Calculated properties

Compound; Symmetry; System; Theory; Remark; V/N [A^3/atom]; observed
CuSn; I4/mmm; -; PBEsol; -; 18.9; CuSn (P63/mmc): volume 19.33 Å³/atom (diffraction)
In5C3N; P63mc; -; vdW-DF2; -; 18.8; -
ZrTi2V6; C2/m; -; PBEsol; -; 14.6; -
NiLi6; R-3m; -; PET-OMat-S (machine-learned potential); -; 15.8; -
CoCu6Al7; P2/m; +1.5% biaxial strain in the (001) plane; PET-OMat-S (machine-learned potential); -; 13.0; -
Nb3GaN; Cmcm; -1.6% biaxial strain in the (001) plane; r²SCAN; -; 14.2; -
TiPdSi2; P4/mmm; +1% biaxial strain in the (001) plane; PBEsol; -; 13.9; -
Ti2TaRu; Ama2; -; PBEsol; -; 15.7; -
NiCuAl; Imma; -; MACE-MPA-0 (machine-learned potential); -; 12.7; -
Zr2GeC MAX phase; P63/mmc; -; PET-MAD-S 1.6 (machine-learned potential); -; 16.6; -
niccolite (nickel arsenide); -; +1.5% biaxial strain in the (0001) plane; CHGNet 0.3.0 (machine-learned potential); -; 14.5; unstrained NiAs (P63/mmc): volume 14.07 Å³/atom (diffraction)
USn; Pm-3m; -; rVV10; -; 27.1; -
ordered Ga1.5Al1.5N2As; P3m1; -; PBEsol; -; 14.1; -
Hf2CS MAX phase; -; -; BEEF-vdW; -; 15.0; -
SrCaFeN2; C2/m; -; PET-OMat-S (machine-learned potential); -; 17.6; -
TiAl3-type Pd3In; I4/mmm; -; r²SCAN+SOC; -; 16.0; -
C5H4N2O3S2; P-1; -; PET-OMAD-S+D3(BJ) (machine-learned potential); -; 10.3; volume 11.38 Å³/atom (293 K, diffraction)
LuTaSe4; P2/c; at 0.5 GPa; r²SCAN; -; 24.4; -
CoPt3; Pm-3m; -1.5% uniaxial strain along [110]; BEEF-vdW; -; 14.8; unstrained CoPt3 (Pm-3m): volume 14.06 Å³/atom (diffraction)
ordered Mg0.4Hg0.2Zn0.4Te; I-4m2; -; HSE06; -; 32.1; -
ZnMnGe; P4/nmm; -; PET-OMat-S (machine-learned potential); not the ground state; 14.8; -
Ca2Al2Te5; P-3m1; -; MACE-MPA-0+D3(BJ) (machine-learned potential); -; 32.3; -
MgSc2Fe; P4/mmm; -; r²SCAN; -; 19.3; -
Ag3Zn6Ga2BO12; I222; +2.25% biaxial strain in the (010) plane; CHGNet 0.3.0 (machine-learned potential); -; 12.4; -
BaMoS4; I41/a; -; PET-MAD-S 1.6 (machine-learned potential); -; 28.4; -
Pd7In; I4/mmm; at 5 GPa; OFR2; -; 14.8; -
ordered Hg0.4Cd0.6S0.6Se0.4; R3m; -; PBEsol; -; 26.4; -
ordered In0.25Ga0.375Al0.375As; P3m1; -1.6% biaxial strain in the (10-10) plane; r²SCAN; -; 23.7; -
C2H6Zn; P21/c; at 3 GPa; r²SCAN+D3(BJ); -; 7.7; C2H6Zn (P21/c) at ambient pressure: volume 10.61 Å³/atom (150 K, diffraction)
NaSb3O4Br2; Amm2; -; HSE06; -; 18.1; -
ordered Ru2Si1.5Ge1.5; C222; -; r²SCAN; -; 14.5; -
MgRuCo2C; P4/mmm; -; SevenNet-0 (machine-learned potential); -; 11.6; -